compound, space group, functional, result, lab value
MgCu2, Fd-3m, revPBE, rigidity modulus μ of the isotropic aggregate 36.2 GPa; polycrystalline Young's modulus E 95.1 GPa; orientation-averaged Poisson's ratio 0.315; elastic modulus C11 123 GPa; elastic modulus C12 67.2 GPa; elastic modulus C13 67.2 GPa, "shear modulus 36 GPa (Voigt average from measured stiffnesses), C11 125 GPa, C12 71.7 GPa"
body-centered cubic rubidium, -, HSE06+D3, rigidity modulus μ of the isotropic aggregate 1.13 GPa; polycrystalline Young's modulus E 3.04 GPa; orientation-averaged Poisson's ratio 0.344; elastic modulus C11 3.7 GPa; elastic modulus C12 3.0 GPa; elastic modulus C13 3.0 GPa, "shear modulus 0.91 GPa (bcc, 298 K), Young's modulus 2.35 GPa (bcc, 300 K, annealed), Poisson's ratio 0.292 (bcc), C11 2.96 GPa (bcc), C12 2.5 GPa (bcc, 298 K)"
gamma-tin nitride, -, MS2, rigidity modulus μ of the isotropic aggregate 99.8 GPa; polycrystalline Young's modulus E 253 GPa; orientation-averaged Poisson's ratio 0.268; elastic modulus C11 270 GPa; elastic modulus C12 137 GPa; elastic modulus C13 137 GPa, "shear modulus 64 GPa (γ, spinel, nanoindentation)"
LaAuSb2, P4/nmm, revPBE, rigidity modulus μ of the isotropic aggregate 27.6 GPa; polycrystalline Young's modulus E 72.0 GPa; orientation-averaged Poisson's ratio 0.305; elastic modulus C11 104 GPa; elastic modulus C12 43.4 GPa; elastic modulus C13 47.1 GPa, -
alpha-germanium telluride, -, revTPSS, rigidity modulus μ of the isotropic aggregate 29.8 GPa; polycrystalline Young's modulus E 70.5 GPa; orientation-averaged Poisson's ratio 0.184; elastic modulus C11 95.8 GPa; elastic modulus C12 16.2 GPa; elastic modulus C13 21.7 GPa, "shear modulus 20 GPa (resonant ultrasound spectroscopy at room temperature), Young's modulus 50.9 GPa (resonant ultrasound spectroscopy at room temperature), Poisson's ratio 0.27 (resonant ultrasound spectroscopy at room temperature)"
tetragonal YLF, -, BEEF-vdW, rigidity modulus μ of the isotropic aggregate 34.1 GPa; polycrystalline Young's modulus E 89.1 GPa; orientation-averaged Poisson's ratio 0.306; elastic modulus C11 118 GPa; elastic modulus C12 48.0 GPa; elastic modulus C13 53.7 GPa, "shear modulus 32 GPa, Young's modulus 75 GPa (tetragonal, single crystal, 300 K), Poisson's ratio 0.31 (Voigt average of ultrasonic elastic constants), C11 121 GPa (single crystal), C12 60.9 GPa (tetragonal, single crystal, 298 K), C13 52.6 GPa (tetragonal, single crystal, 298 K)"
YAB (YAB), -, vdW-DF-cx, rigidity modulus μ of the isotropic aggregate 84.3 GPa; polycrystalline Young's modulus E 221 GPa; elastic modulus C12 202 GPa, "C12 211.4 GPa (295 K, ultrasonic pulse-echo)"
half-Heusler zirconium nickel tin, "F-43m, No. 216", MS2, rigidity modulus μ of the isotropic aggregate 81.8 GPa; polycrystalline Young's modulus E 204 GPa; orientation-averaged Poisson's ratio 0.247; elastic modulus C11 262 GPa; elastic modulus C12 70.5 GPa; elastic modulus C13 70.5 GPa, "shear modulus 85 GPa (half-Heusler, isotropic polycrystal, printed as c44, RUS), Young's modulus 214 GPa (half-Heusler, polycrystal, RUS), Poisson's ratio 0.249 (half-Heusler, polycrystal, RUS)"
lithium, "Im-3m, No. 229", optB88-vdW, rigidity modulus μ of the isotropic aggregate 4.46 GPa; polycrystalline Young's modulus E 12.1 GPa; orientation-averaged Poisson's ratio 0.355; elastic modulus C11 14.9 GPa; elastic modulus C12 13.4 GPa; elastic modulus C13 13.4 GPa, "shear modulus 4.2 GPa (β (bcc, A2)), Young's modulus 11.7 GPa (bcc), Poisson's ratio 0.359 (bcc), C11 13.42 GPa (bcc, single crystal, 298 K), C12 11.3 GPa (bcc, single crystal, 298 K, adiabatic)"